| compound | space group | case | lab value | method | remark | result |
|---|---|---|---|---|---|---|
| fluorite-type AuIn₂ | - | - | volume 22.91 Å³/atom (diffraction) | DFT (LDA) | - | volume 22.7 Å³/atom |
| L21-TiNi₂Al | - | - | - | DFT (LDA) | - | formation energy -0.67 eV/atom |
| rocksalt sodium bromide | - | uniaxial [001] strain of +2%, laterally clamped | unstrained NaBr (Fm-3m): band gap 7.1 eV | HSE06@PBE | - | computed smallest direct gap 5.234 eV |
| rocksalt cadmium(II) sulfide | Fm3̄m | - | - | LDA (VWN) | doubtful: it includes the strain energy of another functional's geometry | energy relative to the wurtzite structure 71.80 meV/atom |
| B2 TiRu | Pm3̄m | - | volume 14.42 Å³/atom (diffraction) | PBEsol+SOC | - | volume 14.2 Å³/atom |
| CdPb | P4/mmm | - | - | DFT-r2SCAN | doubtful: the cell and its end members may not have kept one structure | energy of mixing from Pb and Cd in the Fm-3m structure 61.58 meV/atom |
| copper indium sulfide | R3̄m | - | - | PET-OMAD-S (machine-learned potential) | - | elastic constant C44 2.27 GPa; Poisson's ratio (Hill average) 0.417 |
| In₂GaAs₃ | I4̄m2 | - | - | DFT-HSE06 | - | computed band gap 0.63 eV |
| InAlN₂ | P3m1 | +1.6% (0001) biaxial strain, out-of-plane dimension fixed | - | SevenNet-l3i5 (machine-learned potential) | - | energy relative to the unstrained cell 7.409 meV/atom; mean in-plane stress, positive in tension 5.427 GPa |
| Al₂PSb | P4̄m2 | uniaxially strained by +1.5% along [001] | - | WC | - | hole mass (harmonic mean over directions) 0.232 m_e |
| C54 titanium disilicide | - | uniaxially strained by +1.5% along [010] | unstrained TiSi2 (Fddd): plasma energy 4.2 eV (Drude fit to optical constants) | DFT-PBEsol | - | density of states within about 0.2 eV of the Fermi level 0.366 states/eV per atom; Drude plasma energy (mean over directions) 5.143 eV; resistivity times mean free path, ρλ (mean over directions) 12.06 10⁻¹⁶ Ω m²; energy relative to the unstrained cell 3.076 meV/atom; uniaxial stress, positive in tension 4.723 GPa |
| delta′-dititanium nitride | - | - | - | PET-OMat-S (machine-learned potential) | - | lowest optical phonon at the zone centre (negative if imaginary) 206.3 cm⁻¹ |